{"formula": "Bi4Sc5Se", "sg": "Immm, no. 71", "xc": "GAM", "average volume per atom [Å3/atom]": 26.9}
{"formula": "C4H12F4O2S2Sn2", "sg": "P-1, no. 2", "case": "under 6 GPa", "xc": "r²SCAN+D3(BJ)-ATM", "average volume per atom [Å3/atom]": 9.1, "experiment": "C4H12F4O2S2Sn2 (P-1) at ambient pressure: volume 11.90 Å³/atom (100 K, diffraction)"}
{"formula": "ZnHg3Mg2S6", "sg": "P3m1, no. 156", "case": "under 0.5 GPa", "xc": "HSE06", "average volume per atom [Å3/atom]": 23.7}
{"formula": "PtTi3S6Se2", "sg": "P3m1, no. 156", "xc": "rev-vdW-DF2", "average volume per atom [Å3/atom]": 20.1}
{"formula": "SrZn2Te3", "sg": "P-3m1", "xc": "r2SCAN", "average volume per atom [Å3/atom]": 27.9}
{"formula": "Ga3Al3Sb2PAs3", "sg": "Cm", "case": "+3% uniaxial strain along [100]", "xc": "HSE06", "average volume per atom [Å3/atom]": 24.7}
{"formula": "Pd7NiB4", "sg": "Cm, no. 8", "case": "uniaxial strain ∥ [001]: -1.6%", "xc": "PET-MAD-S 1.6 (machine-learned potential)", "average volume per atom [Å3/atom]": 12.3}
{"formula": "In2B2N3As", "sg": "P3m1, no. 156", "xc": "rev-vdW-DF2", "average volume per atom [Å3/atom]": 15.3}
{"formula": "CuSF", "sg": "C2/m, no. 12", "xc": "r²SCAN+D3(BJ)", "remark": "doubtful", "average volume per atom [Å3/atom]": 14.3}
{"formula": "Mo2V2C3", "sg": "R3m", "xc": "PET-OMAD-S (machine-learned potential)", "average volume per atom [Å3/atom]": 10.3}
{"formula": "VZr2Hf3N6", "sg": "P3m1, no. 156", "xc": "HSE06", "average volume per atom [Å3/atom]": 11.2}
{"formula": "Al2CoIr2", "sg": "I4/mmm, no. 139", "xc": "HSE06", "average volume per atom [Å3/atom]": 13.9}
{"formula": "La2NaSe3", "sg": "P-3m1, no. 164", "xc": "vdW-DF3-opt2", "average volume per atom [Å3/atom]": 27.9}
{"formula": "Hg3SeTe2", "sg": "Cm, no. 8", "case": "atomic ordering with Imm2 symmetry", "xc": "r2SCAN", "average volume per atom [Å3/atom]": 33.5}
{"formula": "PtCoRuNb", "sg": "Pmmm, no. 47", "case": "-1.5% isotropic strain within the (001) plane", "xc": "PBEsol", "average volume per atom [Å3/atom]": 13.5}
{"formula": "SnAg3Sr4", "sg": "Pmm2, no. 25", "case": "+1% isotropic strain within the (001) plane", "xc": "PBEsol", "average volume per atom [Å3/atom]": 31.6}
{"formula": "VBaS3", "sg": "Pm-3m, no. 221", "xc": "mBEEF", "remark": "doubtful", "average volume per atom [Å3/atom]": 21.8, "experiment": "VBaS3 (P63/mmc): volume 22.06 Å³/atom (diffraction)"}
{"formula": "Ti2Ta2Nb2C3", "sg": "C2/m", "case": "-0.75% biaxial strain in the (001) plane", "xc": "SevenNet-0 (machine-learned potential)", "average volume per atom [Å3/atom]": 13.8}
{"formula": "YMg3Te4", "sg": "Cmmm, no. 65", "case": "+3% isotropic strain within the (001) plane", "xc": "optPBE-vdW", "average volume per atom [Å3/atom]": 29.4}
{"formula": "TaPCl", "sg": "Cm, no. 8", "case": "+2% isotropic strain within the (001) plane", "xc": "vdW-DF-C09", "average volume per atom [Å3/atom]": 19.0}
{"formula": "Mn4N", "sg": "Pm-3m, no. 221", "case": "uniaxial strain ∥ [111]: -1.6%", "xc": "LDA", "average volume per atom [Å3/atom]": 9.6, "experiment": "unstrained Mn4N (Pm-3m): volume 11.57 Å³/atom (diffraction)"}
{"formula": "SnCd2Pb2Se5", "sg": "C2/m, no. 12", "xc": "MACE-MPA-0 (machine-learned potential)", "average volume per atom [Å3/atom]": 26.9}
{"formula": "NiTa7", "sg": "I4/mmm, no. 139", "xc": "r2SCAN", "average volume per atom [Å3/atom]": 17.1}
{"formula": "MoTiN2", "sg": "R-3m, no. 166", "xc": "PBEsol", "average volume per atom [Å3/atom]": 9.5}
{"formula": "C4H6", "sg": "C2/m, no. 12", "case": "-1.5% isotropic strain within the (001) plane", "xc": "rVV10", "average volume per atom [Å3/atom]": 8.7}
{"formula": "NbWCo9Cu", "sg": "R3m", "xc": "SevenNet-0 (machine-learned potential)", "average volume per atom [Å3/atom]": 11.9}
{"formula": "Cs2Ge2Se5", "sg": "P2_1/c, no. 14", "xc": "MACE-MPA-0 (machine-learned potential)", "average volume per atom [Å3/atom]": 39.9}
{"formula": "Ag5Sn3", "sg": "C2/m", "xc": "PBEsol", "average volume per atom [Å3/atom]": 19.8}
{"formula": "InCa2", "sg": "Pnma, no. 62", "xc": "PBEsol", "average volume per atom [Å3/atom]": 30.8, "experiment": "volume 32.53 Å³/atom (diffraction)"}
{"formula": "GaAl3Hg4Co4Rh4", "sg": "P-43m, no. 215", "case": "under 6 GPa", "xc": "PBEsol", "average volume per atom [Å3/atom]": 13.8}
{"formula": "CeAg2N2", "sg": "P-3m1, no. 164", "case": "-1.2% isotropic strain within the (0001) plane", "xc": "PBEsol", "average volume per atom [Å3/atom]": 14.5}
{"formula": "AgWSr2O6", "sg": "C2/m, no. 12", "xc": "PBEsol", "average volume per atom [Å3/atom]": 13.6}